Computed values

We ran hybrid DFT (HSE06) on Ba2Au2Sn in Immm and found that its formation energy is -0.73 eV/atom.
We ran DFT-PBEsol on BeO in P42/mnm (+4.5% uniaxial strain along [100]) and found that its energy relative to the unstrained cell is 11.94 meV/atom and its uniaxial stress, positive in tension is 12.14 GPa.
We ran DFT-PBEsol on NiZrTi2 in P4/mmm, no. 123 (on the lattice of Ti2NbNi) and found that its density of states within about 0.2 eV of the Fermi level is 0.986 states/eV per atom, its mean Fermi velocity is 2.909 10⁵ m/s, its Drude plasma energy (mean over directions) is 4.368 eV, its Drude plasma energy (in the basal plane) is 4.859 eV, its Drude plasma energy (along c) is 3.164 eV and its resistivity times mean free path, ρλ (mean over directions) is 10.06 10⁻¹⁶ Ω m².
We ran DFT (LDA) on AgCd in I41/amd, no. 141 (on the lattice of AuAg) and found that its density of states within about 0.2 eV of the Fermi level is 0.264 states/eV per atom and its mean Fermi velocity is 13.93 10⁵ m/s.
When HgZn4O5 in I4/m, no. 87 is calculated with DFT-PBEsol, the bulk modulus is 166 GPa.
We ran sX-LDA on Hf2SnPtSe8 in P2/m and found that its density of states within about 0.4 eV of the Fermi level is 0.170 states/eV per atom.
When B4N2PAs in P3m1, no. 156 (+2.25% shear strain between [11-20] and [0001]) is calculated with hybrid DFT (HSE06) (remark: doubtful), the calculated smallest direct gap is 0.595 eV.
We ran DFT-PBEsol on 3C-SiC in F-43m and found that its volume is 10.3 Å³/atom. As measured, it has a volume of 10.35 Å³/atom (diffraction).
We ran r2SCAN+D3(BJ) on NaHClBr in Cm, no. 8 and found that its static dielectric constant is 7.2.
We ran hybrid DFT (HSE06) on AgIr7 in P4/mmm (remark: without LO-TO splitting) and found that its highest zone-center phonon is 212 cm-1.
When Ba2AlTaO6 in Fm-3m is calculated with DFT-PBEsol, the electron effective mass is 0.84 m_e.
When gold(I) bromide (AuBr) in C2/m, no. 12 (on the lattice of AuI) is calculated with DD-RSH-CAM, the calculated band gap is 2.99 eV.
When K2Ca2SbBi in P4mm is calculated with SevenNet-0 (machine-learned potential), the lowest optical phonon at the zone centre (negative if imaginary) is 45.05 cm⁻¹.
We ran DFT (r2SCAN) on CdBe5Te6 in P31m, no. 157 and found that its electron effective mass is 0.73 m_e.
When InCaO2I in C2/m, no. 12 is calculated with DFT-PBEsol (remark: without LO-TO splitting), the highest zone-center phonon is 540 cm-1.
We ran rVV10 on Te4As3PI4 in P3m1, no. 156 and found that its bulk modulus is 29 GPa.
When LiKCsSb in R3m, no. 160 is calculated with DFT-PBEsol (remark: doubtful: the gap is so narrow that the bands may be inverted), the hole mass (harmonic mean over directions) is 0.770 m_e.
When RuNiPd8V2 in C2/m, no. 12 (+2.4% uniaxial strain along [010], other dimensions held) is calculated with DFT (r2SCAN), the lowest optical phonon at the zone centre (negative if imaginary) is -103.1 cm⁻¹.
When WSnBaO6 in P312, no. 149 is calculated with DFT (LDA), the electron effective mass is 0.64 m_e.
We ran vdW-DF-cx on AlPdTiLi in F-43m, no. 216 and found that its lowest optical phonon at the zone centre (negative if imaginary) is 207.4 cm⁻¹.
When TiMoRu3Ir3 in P4mm (on the lattice of TiMoRu3Ni3) is calculated with DFT-PBEsol, the density of states within about 0.2 eV of the Fermi level is 0.696 states/eV per atom.
We ran DFT (r2SCAN) on CsCl-type PdLi (+3% biaxial strain in the (111) plane) and found that its lattice constant a is 3.001 Å, its density is 6.973 g/cm³, its mean distance to the nearest neighbour is 2.515 Å, its shortest distance from Pd to its first shell of neighbours is 2.515 Å, its longest distance from Pd to its first shell of neighbours is 2.627 Å and its strain normal to the (111) plane is -1.881 %. Experimentally, unstrained PdLi (Pm-3m) has a = 2.986 Å (diffraction).
When CdPdY2 in P4/mmm, no. 123 is calculated with DFT-PBEsol (remark: without LO-TO splitting), the highest zone-center phonon is 166 cm-1.
When gallium(II) sulfide (GaS) in R-3m, no. 166 (+1.5% shear strain between [11-20] and [0001]) is calculated with DD-RSH-CAM, the calculated band gap is 2.90 eV. Experiment gives GaS (3-layer polytype, R-3m) a band gap of 2.55 eV (film, room-temperature photoluminescence).